r2SCAN+D3(BJ) predicts that a two-dimensional structure of ordered PtS0.25Se1.75 in Pm (number of layers: 1) has a calculated electronic band gap of 1.6 eV.
GGA-PBE gives a sheet of As3Sb3Se4Te5 a calculated electronic band gap of 0.5 eV.
GW (G₀W₀@PBE) gives Na2SiO3 in Cmc21 a calculated electronic band gap of 6.8 eV.
PBE0@PBE gives wurtzite aluminum arsenide (11-20) in P63mc (16.0 Å thick) a calculated electronic band gap of 2.8 eV. Experimentally, bulk AlAs (F-43m) has a band gap of 2.13 eV (indirect).
HSE06@PBE gives Hf2GeSiO8 in I-4 a calculated electronic band gap of 6.4 eV.
SCAN gives GaAlAs2 in Pmn21 a calculated electronic band gap of 1.5 eV.
DFT-LDA predicts that a sheet of MnOF in Pnma (2 layers) has a calculated electronic band gap of 0.0 eV.
r2SCAN+rVV10 gives the (010) surface of HfTiN in Cmmm (7.5 Å film) a calculated electronic band gap of 0.0 eV.
r²SCAN predicts that a sheet of WVSe4 has a calculated electronic band gap of 0.0 eV.
HSE06@PBE gives a two-dimensional structure of beryllium chloride in P-3m1 (3 layers thick) a calculated electronic band gap of 7.2 eV.
WC gives sphalerite-type cadmium selenide a calculated electronic band gap of 0.3 eV. Experimentally, CdSe (F-43m) has a band gap of 1.67 eV (zincblende).
SCAN predicts that CsGaS2-mC16 has a calculated electronic band gap of 3.5 eV.
DFT-LDA predicts that Se2S in C2 has a calculated electronic band gap of 0.8 eV.
GGA-PBEsol predicts that Al2Cu (0001) in P-3m1 (6.2 Å thick) has a calculated electronic band gap of 0.0 eV. In experiments on bulk Al2Cu (Al2Cu type, I4/mcm), the band gap is 0 eV (a metal, no gap).
DFT-LDA gives alpha-Na2MgPb (10-10) (8.9 Å thick) a calculated electronic band gap of 0.0 eV. In the lab, bulk Na2MgPb (P63/mmc) shows a band gap of 0 eV (metallic, no gap).
AM05 predicts that KLaZr2O6 in P4/mmm has a calculated electronic band gap of 3.0 eV.